Simulation summary

[r2SCAN] C15 CaPd2 [Fd-3m], at 1.5 GPa: N(E) within ~0.2 eV of EF = 0.497 states/eV per atom
[PBE] In4Te3 [R-3m]: enthalpy of formation = -0.3 eV atom⁻¹ [observed: In4Te3 (Pnnm): formation enthalpy -235.5 kJ/mol (powder, 298.15 K, bomb calorimetry of the reaction with Te to InTe)]
[rev-vdW-DF2] ZrSnS4, sheet, uniaxial ΔL/L0 = +0.8% along the in-plane direction orthogonal to a shortest lattice vector: electron affinity (EA) = 6.6 eV
[PBE] AuSn8Sb [C222], biaxially strained by +3% in the (100) plane: V/N = 29 Å³ per atom
[PBEsol] ScCrFeCoO6 [R3], shear strain of +0.75% between the [1-100] and [0001] directions (remark: doubtful: the gap is so narrow that the bands may be crossed or inverted): calculated E_gap = 0.1 eV
[PBE] ordered Hf0.5Ti0.5O2 [Cmmm]: ΔE relative to P-4m2 = -84.40 meV atom⁻¹
[PBEsol] Mn3SSe2 [C2/m], biaxially strained by +4.5% in the (010) plane: cell parameter a = 6.641 Å, lattice constant b = 10.76 Å, lattice constant c = 3.831 Å, density = 5.253 g cm⁻³, nearest-neighbor distance averaged over all atoms = 2.586 Å, distance from sulfur to the closest atom in its first coordination shell = 2.534 Å
[PBE+U] Rb2KNi2F7 [I4/mmm]: cell parameter a = 4.109 Å, lattice constant c = 22.01 Å
[PBEsol] Mo4FeS8 [F-43m]: density = 5.207 g cm⁻³, nearest-neighbor distance averaged over all atoms = 2.297 Å, cell parameter a = 9.612 Å, avg. NN distance at the Mo site (6 neighbors) = 2.442 Å
[PBE+D3(BJ)] VSn2S3Se3 [P3m1], uniaxial strain ∥ [1-100]: -3.6%, transverse dimensions constant: net magnetic moment μ = 0.1 μB per atom
[PBE] Nb2W2Mo [I4/mmm], biaxially strained by +3% in the (001) plane: N(E) within ~0.2 eV of EF = 0.570 states/eV per atom, E_strained − E_unstrained = 41.21 meV atom⁻¹, average of the two in-plane principal stresses (tension taken as positive) = 12.30 GPa
[PBEsol] SnPbGe2 [P-4m2], -1.5% biaxial strain in the (110) plane: E_strained − E_unstrained = 3.321 meV atom⁻¹, average of the two in-plane principal stresses (tension taken as positive) = -1.141 GPa
[HSE06] KLaHf2O6 [Pmm2]: calculated E_gap = 5.1 eV
[PBEsol] MnFePtNi5 [Pmm2]: density = 10.92 g cm⁻³, nearest-neighbor distance averaged over all atoms = 2.481 Å, cell parameter a = 3.576 Å, lattice constant b = 3.577 Å, lattice constant c = 7.127 Å, avg. NN distance at the Pt site (12 neighbors) = 2.560 Å
[PBEsol] TiWRu2 [P4/mmm]: N(E) within ~0.2 eV of EF = 0.720 states/eV per atom, average vF = 4.512 10⁵ m/s, Hill-averaged shear modulus GH = 113.3 GPa, E_Hill = 299.6 GPa, elastic constant C11 = 472.6 GPa, elastic constant C12 = 143.8 GPa
[PBEsol] ZnLa2O4 [I4/mmm] (remark: without LO-TO splitting): highest phonon wavenumber at q = 0 (without LO–TO splitting) = 658 cm⁻¹
[PBE] HfWO5 [Pmn21], biaxially strained by -1% in the (010) plane: cell parameter a = 3.822 Å, lattice constant b = 3.967 Å, lattice constant c = 13.21 Å, density = 7.333 g cm⁻³, nearest-neighbor distance averaged over all atoms = 1.897 Å, distance from hafnium to the closest atom in its first coordination shell = 1.987 Å
[PBE] ZrTi3N4 [Cmmm], -1.6% biaxial strain in the (001) plane: V/N = 10 Å³ per atom
[PBE] Cd2BeS2Se [P3m1] (remark: doubtful): direction-averaged optical dielectric constant = 6.412
[PBEsol] Bi2Se3, sheet: nearest-neighbor distance averaged over all atoms = 2.885 Å, thickness between the outermost atoms = 6.986 Å, cell parameter a = 4.107 Å, average distance from the Se site to its first coordination shell = 2.948 Å
[rev-vdW-DF2] Sn5O6 [P21/c], +3.6% [001] uniaxial strain (remark: doubtful): hole conductivity effective mass (directional harmonic mean) = 0.800 m_e
[SevenNet-l3i5 (machine-learned potential)] MgSn2TeO6 [Fm-3m] (remark: without LO-TO splitting): highest phonon wavenumber at q = 0 (without LO–TO splitting) = 761 cm⁻¹
[PBEsol] CuSr2CBr [P4/mmm]: N(E) within ~0.2 eV of EF = 0.301 states/eV per atom
[PBEsol] hcp Cu [P63/mmc]: N(E) within ~0.2 eV of EF = 0.326 states/eV per atom, average vF = 9.597 10⁵ m/s, Hill-averaged shear modulus GH = 56.73 GPa, E_Hill = 152.6 GPa, elastic constant C11 = 244.8 GPa, elastic constant C12 = 142.4 GPa [observed: Cu (Fm-3m): shear modulus 48 GPa (polycrystal, 293 K); Cu (fcc, Fm-3m): Young's modulus 125 GPa]
[AM05] KGeI2Br [P4/mmm] (remark: doubtful: the gap is so narrow that the bands may be inverted): average electron effective mass = 0.05 m_e
[PBEsol] Ga3PAs2 [Cc], biaxially strained by +1.5% in the (010) plane: calculated E_gap = 0.6 eV
[PBE] WC-type NbN [P-6m2], -1.5% biaxial strain in the (0001) plane: N(E) within ~0.2 eV of EF = 0.104 states/eV per atom, E_strained − E_unstrained = 11.93 meV atom⁻¹, average of the two in-plane principal stresses (tension taken as positive) = -11.52 GPa
[PBE] SrNi2Ge2 [I4/mmm], at 3 gigapascals: cell parameter a = 4.150 Å, lattice constant c = 10.16 Å, density = 6.650 g cm⁻³, nearest-neighbor distance averaged over all atoms = 2.545 Å, distance from strontium to the closest atom in its first coordination shell = 3.250 Å, maximum first-shell Sr–neighbour separation r_max = 4.150 Å [observed: SrNi2Ge2 (I4/mmm) at ambient pressure: a = 4.17, c = 10.25 Å]
[PBEsol] InGaO3 [R32], biaxially strained by -2% in the (0001) plane: average electron effective mass = 0.19 m_e
[r2SCAN] CuPt-ordered Ga2AsSb [R3m], +3% uniaxial strain along [0001]: E_strained − E_unstrained = 8.105 meV atom⁻¹, uniaxial normal stress (compression negative) = 3.415 GPa
[PBE] TiCoPt3Si10 [R3m]: enthalpy of formation = -0.4 eV atom⁻¹
[HSE06@PBE] hexagonal diamond Si [P63/mmc], biaxially strained by +1% in the (10-10) plane: calculated E_gap = 0.9 eV [observed: unstrained Si (4-layer polytype, P63/mmc): band gap 1.2 eV (optical transmission)]